First-principles data

| Compound | Symmetry | Case | experimental value | Functional | Result |
|---|---|---|---|---|---|
| YSc5In2N8 | R3m | Si substituting for N (site 7 of 8), 1 in 24 | - | r²SCAN | calculated largest Eg near the Fermi energy 0.295 eV; calculated occupied-unoccupied gap 0.295 eV |
| hexagonal WO3 | P6/mmm | Nb_W defect, 16.7% Nb substitution | WO3 (P6/mmm): band gap = 2.81 eV (nanostructure, UV-vis diffuse reflectance) | r²SCAN | calculated largest Eg near the Fermi energy 1.001 eV; calculated occupied-unoccupied gap 0.000 eV |
| tetragonal TlAlF4 | I4/mcm | Zn_Al defect, 1-in-4 replacement | - | mBJ | calculated largest Eg near the Fermi energy 4.589 eV; calculated occupied-unoccupied gap 0.000 eV |
| monoclinic MgTiO3 | C2/m | - | MgTiO3 (R-3): band gap = 3.7 eV (298 K) | HSE03 | calculated largest Eg near the Fermi energy 4.163 eV; calculated occupied-unoccupied gap 4.163 eV |
| wurtzite AlAs | P63mc | As_i⁰ defect, supercell size: 36 atoms | undoped AlAs (F-43m): band gap = 2.2 eV (0 K) | HSE03 | calculated largest Eg near the Fermi energy 0.716 eV; calculated occupied-unoccupied gap 0.000 eV; total magnetic moment per cell 1 μB; maximum local spin moment 0.133 μB |
| sinoite (Si2N2O) | - | - | - | HSE06 | calculated largest Eg near the Fermi energy 6.449 eV; calculated occupied-unoccupied gap 6.449 eV |
| monoclinic GeSiO4 | P21/c | Ge_Si⁰ defect, supercell size: 36 atoms | - | SCAN | calculated largest Eg near the Fermi energy 3.200 eV; calculated occupied-unoccupied gap 3.200 eV |
| wurtzite SiGe | P63mc | - | Si0.5Ge0.5 (alloy, amorphous): optical gap = 1.43 eV (film, hydrogenated a-Si,Ge:H, about 50 at.% Ge, magnetron sputtered, Tauc plot) | r²SCAN | calculated largest Eg near the Fermi energy 0.662 eV; calculated occupied-unoccupied gap 0.662 eV |
| rhombohedral AuCrS2 | R-3m | C_i⁰ defect, supercell size: 32 atoms | - | PBEsol | calculated largest Eg near the Fermi energy 0.346 eV; calculated occupied-unoccupied gap 0.346 eV |
| trigonal Sc2GaN3 | P-3m1 | Cd_Ga defect, 1-in-4 replacement | - | PBEsol | calculated largest Eg near the Fermi energy 0.695 eV; calculated occupied-unoccupied gap 0.000 eV |
| SiGe5N8 | Pm | Ce substituting for Ge (site 3 of 5), 10% Ce | - | r²SCAN | calculated largest Eg near the Fermi energy 1.684 eV; calculated occupied-unoccupied gap 1.684 eV |
| trigonal Sn2SSe3 | P3m1 | S_Sn⁰ defect (next to 6 Se), supercell size: 24 atoms | - | HSE06@PBE | calculated largest Eg near the Fermi energy 1.163 eV; calculated occupied-unoccupied gap 1.163 eV |